r²SCAN predicts that C15 ScIr2 (space group Fd-3m) has an atomic volume of 17 A^3/atom. Experiment gives it a volume of 16.53 Å³/atom (diffraction).